Simulation summary

At the SevenNet-0 (machine-learned potential) level, UIn3 (space group Pm-3m) shows a cell volume per atom of 25.1 Å³ per atom. Experiment gives it a volume of 24.35 Å³/atom (diffraction).

At the DFT-LDA level, Sc3CoIn2 (space group P4/mmm) (at 15 GPa) (remark: doubtful: the cells may be in different spin or electronic states, so their differences needn't come from the stated change) shows a total magnetic moment per atom of 0.03 Bohr magnetons per atom.

According to vdW-DF3-opt2, L12 Pt3Al ((110)-plane biaxial strain: -0.8%) has an electronic density of states near the Fermi level (within about 0.2 eV) of 0.678 states/eV per atom, a Fermi velocity averaged over the Fermi surface of 3.902 10⁵ m/s, a strain-induced change in total energy of 2.533 meV atom⁻¹ and an avg. in-plane stress (+ = tension) of -3.229 GPa.

According to MACE-MPA-0 (machine-learned potential), Sc4RhPt2Pd intermetallic (space group No. 166) has a C44 of 35.46 GPa, a Hill-averaged Poisson ratio of 0.357, a polycrystalline longitudinal sound velocity of 4.424 km/s, a speed of sound (shear waves, polycrystal) of 2.083 km/s and an elastic Debye temperature θ_D of 268.1 K.

According to DFT (r2SCAN), AgPdNiGa (space group Pmmm) has a reflectance at 589 nm of 61.86 %, a real part of the complex refractive index at 589 nm of 2.726, a 589 nm extinction coefficient of 3.835, a real part of the complex refractive index at 193 nm of 1.407 and a 193 nm extinction coefficient of 1.635.

According to hybrid DFT (HSE06), SrAuAl2Ge (strontium gold aluminum germanide) (space group No. 107) (at 1.5 GPa) has an electronic density of states near the Fermi level (within about 0.2 eV) of 0.199 states/eV per atom.

At the SCAN level, Sc2Si4O11 (space group P-1) (remark: doubtful) shows a m_h* (harmonic average over directions) of 6.188 m₀.

At the DFT (r2SCAN) level, Ag3In intermetallic (space group No. 139) (-1.6% [001] uniaxial strain) shows an electronic density of states near the Fermi level (within about 0.2 eV) of 0.268 states/eV per atom, a Fermi velocity averaged over the Fermi surface of 13.86 10⁵ m/s, a strain-induced change in total energy of 0.580 meV atom⁻¹ and a uniaxial stress (+ tensile, − compressive) of -0.519 GPa.